1. BaPbZr2O6 [P4/mmm], -4.5% uniaxial strain along [110]: PBE0@PBE calculated band gap 5.37 eV
2. Y2ZnO4 [R3m], -1.5% biaxial strain in the (11-20) plane: PET-OMat-S (machine-learned potential) energy relative to the unstrained cell 2.876 meV/atom, mean in-plane stress, positive in tension -2.068 GPa
3. CaCNAs [R3m]: RPBE+SOC calculated band gap 1.69 eV
4. BP [P6$_{3}$/mmc]: rVV10 density 2.096 g/cm³, mean distance to the nearest neighbour 1.858 Å, lattice constant a 3.219 Å, lattice constant c 7.379 Å, mean distance from the P site to its 3 nearest neighbours 1.858 Å; vs experiment: BP (sphalerite, F-43m): density 2.9 g/cm³ (low-temperature form)
5. HfZr$_{2}$N$_{3}$ [C2/m], Immm atomic arrangement: GGA-PBE density of states within about 0.4 eV of the Fermi level 0.313 states/eV per atom
6. V$_{3}$Al$_{2}$N [P4$_{1}$32]: GGA-PBE (remark: doubtful: it includes the strain energy of another functional's geometry) formation energy -0.62 eV/atom
7. Ru$_{2}$PtNi [P4/mmm]: RPBE calculated band gap 0.00 eV
8. wurtzite HgSe: DFT-LDA shear modulus (Hill average) 14.56 GPa, Young's modulus (Hill average) 40.23 GPa, Poisson's ratio (Hill average) 0.382, longitudinal speed of sound in a polycrystal 3.036 km/s, transverse speed of sound in a polycrystal 1.329 km/s, elastic Debye temperature 146.8 K; vs experiment: HgSe (F-43m): shear modulus 14.8 GPa (isotropic average of measured elastic constants), Poisson's ratio 0.361 (isotropic average of measured elastic constants); HgSe (zinc blende, F-43m): Debye temperature 152 K (from elastic constants)
9. ordered InP$_{0.25}$As$_{0.5}$Sb$_{0.25}$ [Pm]: GGA-PBEsol lattice constant a 7.529 Å, lattice constant b 4.343 Å, lattice constant c 7.539 Å, density 5.443 g/cm³, mean distance to the nearest neighbour 2.621 Å, β of the conventional cell 109.5 °
10. Pb$_{2}$Bi$_{2}$Te$_{5}$ [P$\bar{3}$m1]: rev-vdW-DF2 volume 35.3 Å³/atom
11. Sr$_{2}$ZnTeO$_{6}$ [C2/m], under biaxial strain of +1.5% in the (001) plane: PBE+D3 mean electron effective mass 0.38 m_e
12. HfSSe [P3m1], P3m1 ordered phase, 50% dissimilar pairs: MACE-MPA-0+D3(BJ) (machine-learned potential) energy relative to the P3m1 order with 38% unlike pairs -7.018 meV/atom